Formula, Space group, Case, Functional, Remark, Result, expt.
Pd16S7, "I-43m, cubic", -, DFT-r2SCAN, -, unit-cell edge length a 8.987 Å, "a = 8.93 Å (cubic, X-ray diffraction)"
L10 PtZn, P4/mmm, -, RPBE, -, unit-cell edge length a 2.899 Å; c-axis lattice parameter 3.560 Å, "a = 2.864, c = 3.51 Å (diffraction)"
"barium-doped ZrO2 in the polar Pca2_1 phase, Ba on 3.12% of cation sites with compensating V_O on 1.56% of O sites", -, "(001) thin film under 0% biaxial strain, one quasirandom Zr31BaO63 supercell", DFT-PBEsol, not checked against measurements, cell parameter a 5.276 Å; cell parameter b 5.052 Å; c-axis lattice parameter 5.098 Å, -
"cubic rocksalt (B1) GaN with magnesium and hafnium substituting 16.7% and 16.7% of the cations, respectively", -, "no applied stress, one SQS realization with cell contents Ga32Mg8Hf8N48", DFT (LDA), not checked against measurements, cell parameter a 4.270 Å, -
layered hexagonal (held flat) Al0.67Sc0.33N with Ga on 8.33% of the cation sites, -, "clamped to the wurtzite phase's (0001) plane at 0% biaxial strain, one quasi-random Al28Sc16Ga4N48 cell", DFT-r2SCAN, not checked against measurements, cell parameter a 3.268 Å; c-axis lattice parameter 4.545 Å, -
anatase phase of TiO2, -, "(101) film coherently strained by -0.5% in plane, C2/m, crystal frame of undistorted anatase", DFT-PBEsol, not checked against measurements, "lattice parameter along the a axis 3.782 Å; unit-cell edge length b 3.751 Å; c-axis lattice constant 9.523 Å; V/Z 33.77 Å^3; maximum absolute deviation of the lattice angles α, β, γ from 90° 0.5 °", -
Ti2CS MAX phase, -, -, DFT-r2SCAN, -, unit-cell edge length a 3.203 Å; c-axis lattice parameter 11.222 Å, "a = 3.204, c = 11.211 Å (hexagonal 211 MAX phase, ceramic)"
fluorite-type scandium dihydride, "Fm-3m, cubic", -, DFT-PBEsol, -, unit-cell edge length a 4.726 Å, "a = 4.783 Å (298 K, X-ray powder diffraction)"
"aluminum-doped HfO2 in the polar Pca2_1 phase, Al on 6.25% of cation sites with compensating V_O on 1.56% of O sites", -, "(001) thin film under -3% biaxial strain, one quasirandom Hf30Al2O63 supercell", DFT-PBEsol, not checked against measurements, cell parameter a 5.062 Å; cell parameter b 4.848 Å; c-axis lattice parameter 5.130 Å, -
"(Al, Li) co-doped anatase TiO2 (1 Al_Ti + 1 Li_i in 8 f.u.)", -, "lowest in energy of the arrangements tried, cell shape and volume relaxed, space group P222, parent anatase cell axes with a ≤ b", DFT (LDA), not checked against measurements, "lattice parameter along the a axis 3.756 Å; unit-cell edge length b 3.756 Å; c-axis lattice constant 9.333 Å; V/Z 32.92 Å^3; maximum absolute deviation of the lattice angles α, β, γ from 90° 0.2 °", -
Ta3B2, "P4/mbm, tetragonal", -, RPBE, -, unit-cell edge length a 6.2351 Å; c-axis lattice parameter 3.3179 Å, "a = 6.184, c = 3.286 Å (tetragonal, U3Si2 type)"
Ba-doped rutile TiO2 with 1 Ba replacing Ti and 1 O vacancy per 16 formula units, -, "most stable ordering identified (P1), optimized at zero stress, undistorted rutile axes labeled so that a ≤ b", DFT-PBEsol, not checked against measurements; the rutile cell is partly reconstructed; the rutile cell can't hold a distortion that may lower it, "lattice parameter along the a axis 4.589 Å; unit-cell edge length b 4.712 Å; c-axis lattice constant 2.969 Å; V/Z 32.09 Å^3; maximum absolute deviation of the lattice angles α, β, γ from 90° 1.2 °", -